First-principles data

crystal & symmetry & system & theory & remark & result & measured \\
\hline
tetragonal BaTiO3 & P4mm & neutral O vacancy (next to 1 Ti), 30-atom cell & HSEsol & - & calculated max. energy gap near EF 2.958 eV; calculated HOMO-LUMO gap 0.000 eV; maximum local spin moment 0.195 μ_B & BaTiO3 (P4mm): band gap = 3.2 eV (undoped) \\
trigonal GeSi2 & P3m1, #156 & - & HSEsol & - & calculated max. energy gap near EF 1.112 eV; calculated HOMO-LUMO gap 1.112 eV & - \\
orthorhombic TaVO5 & Pnma, #62 & - & WC & - & calculated max. energy gap near EF 2.074 eV; calculated HOMO-LUMO gap 2.074 eV & - \\
orthorhombic K2SbNbO6 & Pmm2, #25 & neutral vacant Sb site (Va(Sb)), 40-atom host supercell & r2SCAN+rVV10 & - & calculated max. energy gap near EF 1.452 eV; calculated HOMO-LUMO gap 0.000 eV & - \\
tetragonal lead zirconate titanate 50/50 (Pb2ZrTiO6) & P4mm, #99 & - & r2SCAN+rVV10 & - & calculated max. energy gap near EF 2.068 eV; calculated HOMO-LUMO gap 2.068 eV & - \\
trigonal Ga3AlAs4 & P3m1, #156 & - & optB88-vdW & - & calculated max. energy gap near EF 0.373 eV; calculated HOMO-LUMO gap 0.373 eV & Ga0.75Al0.25As (alloy, F-43m): band gap = 1.81 eV (film, 300 K, direct, reflectivity) \\
hexagonal TlScS2 & P63/mmc, #194 & neutral vacant Tl site (Va(Tl)), biaxially strained by +1% in the (0001) plane, cell of 32 atoms & PBEsol & - & calculated max. energy gap near EF 0.891 eV; calculated HOMO-LUMO gap 0.000 eV & undoped TlScS2 (P63/mmc): band gap = 1.51 eV (optical) \\
LiNO3 & R-3c & - & PBEsol & - & calculated max. energy gap near EF 3.038 eV; calculated HOMO-LUMO gap 3.038 eV & - \\
SnSi5 & I-4m2 & - & PBE0 & - & calculated max. energy gap near EF 1.489 eV; calculated HOMO-LUMO gap 1.489 eV & - \\
huntite-type YFe3B4O12 & R32, #155 & - & HSE06 & not the ground state & calculated max. energy gap near EF 3.315 eV; calculated HOMO-LUMO gap 3.315 eV; maximum local spin moment 4.292 μ_B & - \\
antifluorite dirubidium sulfide & - & I-on-S substitution (I(S)), 25% I doping & B3LYP & doubtful: the moment doesn't fit the electron count, so bands are partly filled on this k-mesh & calculated max. energy gap near EF 2.081 eV; calculated HOMO-LUMO gap 0.000 eV; M_tot per cell 0.750 μ_B; maximum local spin moment 0.013 μ_B & - \\
AlGa3N4 & P3m1 & S substituting for N (site 4 of 4), 1 in 16 & r2SCAN+D3(BJ) & - & calculated max. energy gap near EF 2.155 eV; calculated HOMO-LUMO gap 0.000 eV & Al0.25Ga0.75N (alloy, amorphous): optical gap = 4.1 eV (film, from transmission cutoff near 300 nm, UV-visible transmission) \\
orthorhombic MgZnO2 & Amm2, #38 & (10-10) biaxial strain, ε∥ = -0.5% & HSE06 & - & calculated max. energy gap near EF 2.945 eV; calculated HOMO-LUMO gap 2.945 eV & Mg0.5Zn0.5O (alloy): band gap = 4.5 eV (film) \\
CaAgPO4 & Cmcm & Hg substituting for Ag, 1 in 4 & BLYP & - & calculated max. energy gap near EF 1.470 eV; calculated HOMO-LUMO gap 0.000 eV & - \\
tetragonal YSi2TaO8 & I-4, #82 & neutral vacant O site (Va(O)) (site 2 of 2), 24-atom host supercell & PBE0@PBE & - & calculated max. energy gap near EF 3.506 eV; calculated HOMO-LUMO gap 3.506 eV & - \\
tetragonal MgZn3O4 & P-4m2, #115 & Ga-on-Zn substitution (Ga(Zn)) (site 2 of 2), 1 of 12 replaced & MS2 & - & calculated max. energy gap near EF 1.081 eV; calculated HOMO-LUMO gap 0.000 eV & Mg0.25Zn0.75O (alloy, wurtzite, P63mc): band gap = 3.8 eV (film, 300 K, optical absorption) \\
tetragonal Sc2InN3 & I4/mmm, #139 & - & BLYP & - & calculated max. energy gap near EF 0.650 eV; calculated HOMO-LUMO gap 0.650 eV & - \\
C-type lutetium sesquioxide & - & neutral vacant Lu site (Va(Lu)) (site 2 of 2), 40-atom host supercell & r2SCAN & - & calculated max. energy gap near EF 4.366 eV; calculated HOMO-LUMO gap 0.000 eV & undoped Lu2O3 (Ia-3): band gap = 5.5 eV (optical edge) \\
GeBi2Te4 & - & Cd-on-Bi substitution (Cd(Bi)) in a sheet, in-plane εxx = εyy = +1%, 1/8 substitution & PBEsol & doubtful: the moment doesn't fit the electron count, so bands are partly filled on this k-mesh & calculated max. energy gap near EF 0.763 eV; calculated HOMO-LUMO gap 0.000 eV & - \\
GaAl6BP8 & P-42m & neutral P vacancy (next to 1 B), 32-atom cell & LDA & doubtful: the moment doesn't fit the electron count, so bands are partly filled on this k-mesh & calculated max. energy gap near EF 0.938 eV; calculated HOMO-LUMO gap 0.000 eV & - \\
monoclinic La5YO9 & Cm, #8 & F-on-O substitution (F(O)) (site 1 of 9), 1 of 18 replaced & r2SCAN & - & calculated max. energy gap near EF 3.550 eV; calculated HOMO-LUMO gap 0.503 eV & - \\
orthorhombic disodium selenate (Na2SeO4) & Fddd, #70 & neutral vacant O site (Va(O)), 28-atom host supercell & PBEsol & - & calculated max. energy gap near EF 3.068 eV; calculated HOMO-LUMO gap 3.068 eV & - \\
tetragonal BeZnSe2 & I-42d, #122 & In-on-Zn substitution (In(Zn)), 1 of 8 replaced & r2SCAN+rVV10 & - & calculated max. energy gap near EF 2.018 eV; calculated HOMO-LUMO gap 0.000 eV & - \\
rhombohedral KBiTe2 & R-3m, #166 & (0001) biaxial strain, ε∥ = -0.8% & HSE06 & - & calculated max. energy gap near EF 1.775 eV; calculated HOMO-LUMO gap 1.775 eV & - \\